DFT results

Formula & Space group & Theory & Remark & E_f [eV per atom] & measured \\
\hline
YTlGeBr₆ & P312 & LDA & - & -1.53 & - \\
CaZnTa₂N₂O₄ & I4̄2m & r²SCAN & - & -2.10 & - \\
Mg₂Si₂PSb₃ & C2 & r²SCAN & - & -0.20 & - \\
Ba₂Ca₄Sr₃Mg₃ & C2/m & HSE & - & -0.01 & - \\
K₇TaO₆ & R3 & GGA-PBEsol & - & -1.66 & - \\
FeNiPt₈ & P2/m & r²SCAN & - & -0.12 & - \\
GaBNAs & P-6m2 & PET-OMAD-S+D3(BJ) (machine-learned potential) & - & 0.18 & - \\
LaIr2Zn2 & I4/mmm & r²SCAN & - & -0.45 & - \\
Rb2TaF4 & Fmmm & GGA-PBEsol & - & -2.08 & - \\
Y₂LiSi₂ & P4/mbm & LDA & - & -0.74 & - \\
LiTaOsGe & F4̄3m & PET-OMat-S+D3(BJ) (machine-learned potential) & - & -0.41 & - \\
NaF₂H & P6₃/mmc & RPA@r2SCAN & - & -2.35 & NaF2H (R-3m): formation enthalpy = -920.5 kJ/mol (298.15 K, evaluated thermochemical table) \\
MgIn₂GeO₆ & R3 & r2SCAN+D3(BJ)-ATM & doubtful: it includes the strain energy of another functional's geometry & -2.10 & - \\
HfAu4Al3 & P4/mmm & LDA & - & -0.45 & - \\
TiNiSi₄ & P4/mmm & SevenNet-0 (machine-learned potential) & - & -0.39 & - \\
HfTiRuN3 & I4mm & r2SCAN+SOC & - & -1.17 & - \\
Mo₄Cu₃Pt & Fmm2 & HSE & doubtful: it includes the strain energy of another functional's geometry & 0.16 & - \\
ZrNbC & R3m & GGA-PBEsol & - & -0.57 & - \\
SrCaPdGa & Amm2 & LDA & - & -0.61 & - \\
ScBiO3 & C2/m & r2SCAN+D3(BJ) & - & -2.58 & - \\
C11b Cr2Al & I4/mmm & PET-OMat-S (machine-learned potential) & - & -0.13 & formation enthalpy = -32.7 kJ/mol (C11) \\
CuMgZnAlS4 & I-4 & LDA & - & -1.06 & - \\
Sr₂Si₃Al₅ & P4̄m2 & WC & - & -0.21 & - \\
Sn₅Ge₃Si₂ & R3m & LDA & doubtful: it includes the strain energy of another functional's geometry & 0.14 & - \\